Calculated properties

| crystal | symmetry | experimental value | functional | remark | top zone-centre optical mode [1/cm] |
|---|---|---|---|---|---|
| orthorhombic Sr₂BiAlTe₅ | Cmc2₁ | - | r2SCAN+rVV10 | without LO-TO splitting | 353 |
| monoclinic CsC₂N₅ | C2/c | - | r2SCAN | without LO-TO splitting | 2296 |
| tetragonal Ba₃Lu₂O₆ | I4/mmm | - | r2SCAN | has imaginary modes; without LO-TO splitting | 579 |
| AgZnCrF6 | P-31c | - | r2SCAN+U | without LO-TO splitting | 582 |
| hexagonal SrCo₂Al₉ | P6/mmm | - | r2SCAN | without LO-TO splitting | 473 |
| triclinic La₂SiO₄(CO₃) | P1̄ | - | r2SCAN | without LO-TO splitting | 1466 |
| SrCa5Sb4 | C2/m | - | r2SCAN+rVV10 | has imaginary modes; without LO-TO splitting | 231 |
| monoclinic InTeF | P2₁/m | - | r2SCAN+rVV10 | has imaginary modes; without LO-TO splitting | 402 |
| tetragonal Ca₂CuO₂Cl₂ | I4/mmm | highest zone-centre phonon 612.4 cm⁻¹ (powder, infrared absorption) | r2SCAN | without LO-TO splitting | 630 |
| WMo2Te4S2 | P3m1 | - | r2SCAN+rVV10 | has imaginary modes; without LO-TO splitting | 406 |
| NiPdS4 | C2/c | - | r2SCAN+rVV10 | without LO-TO splitting | 486 |
| orthorhombic TaI₂Cl₂ | Immm | - | r2SCAN+rVV10 | without LO-TO splitting | 351 |
| monoclinic Ba₂Bi₂S₅ | C2/m | - | r2SCAN+rVV10 | without LO-TO splitting | 274 |
| Ag3MnF8 | R-3 | - | r2SCAN+U | without LO-TO splitting | 584 |
| Pt4SeS3 | P-4m2 | - | r2SCAN | without LO-TO splitting | 460 |
| monoclinic ZnSiAsP | Cc | - | r2SCAN | without LO-TO splitting | 477 |
| monoclinic Fe₆Ge₅ | C2/m | - | r2SCAN | without LO-TO splitting | 326 |
| tetragonal Sr₄SiP₄ | P4₂/nmc | - | r2SCAN+rVV10 | without LO-TO splitting | 424 |
| monoclinic Hg₂CdTe₃ | Cc | - | r2SCAN+rVV10 | without LO-TO splitting | 152 |
| ZnRhF5 | C2/c | - | r2SCAN | without LO-TO splitting | 621 |
| monoclinic BiNbO₄ | C2/c | BiNbO4 (Pnna): highest zone-centre phonon 894 cm⁻¹ (powder, Raman scattering at room temperature) | r2SCAN | has imaginary modes; without LO-TO splitting | 869 |
| cubic Co₄MnSe₈ | F4̄3m | - | r2SCAN | without LO-TO splitting | 274 |
| tetragonal Na₅GdMo₄O₁₆ | I4₁/a | - | r2SCAN | without LO-TO splitting | 935 |
| Ba4Sn3O10 | Cmce | - | r2SCAN | without LO-TO splitting | 789 |
| andradite (Ca₃Fe₂Si₃O₁₂) | - | highest zone-centre phonon 995 cm⁻¹ (andradite, highest Raman-active band, Raman spectroscopy) | r2SCAN+U | without LO-TO splitting | 992 |
| RbSO2F | P21/m | - | r2SCAN | without LO-TO splitting | 1186 |
| double perovskite K₂NaAlH₆ | - | - | r2SCAN | without LO-TO splitting | 1586 |
| orthorhombic Mg₃VO₄ | Cmmm | - | PBEsol+U | without LO-TO splitting | 578 |
| monoclinic In₂Ta₃Cl₉ | C2/m | - | r2SCAN+rVV10 | without LO-TO splitting | 338 |
| cubic Ti₄Co₇Ge₆ | Im3̄m | - | r2SCAN | without LO-TO splitting | 334 |
| cubic NbV₂O₇ | Pa3̄ | - | r2SCAN+U | has imaginary modes; without LO-TO splitting | 927 |
| monoclinic Sb₃AsSe₆ | P2₁/m | - | r2SCAN+rVV10 | without LO-TO splitting | 249 |